Calculated properties

Co2NiSn2 (R3m) by optPBE-vdW => E_f 0.2 eV atom⁻¹
Ba2STe (R-3m) by PBEsol on HSE06 bands + SOC => directionally averaged electron mobility at 300 K 42.29 cm²/(V s), basal-plane electron mobility at 300 K 42.80 cm²/(V s), electron mobility μ_e in the c direction at 300 K 41.26 cm²/(V s)
YSeF (P-6m2) by DFT (PBEsol) => atomic volume 18 Å^3/atom; vs measured: YSeF (Pnma): volume 21.28 Å³/atom (diffraction)
In₅GaP₆ (P3m1) by GFN1-xTB (tight binding) => minimum optical phonon frequency ω_min at the Γ point (imaginary modes negative) 31.33 1/cm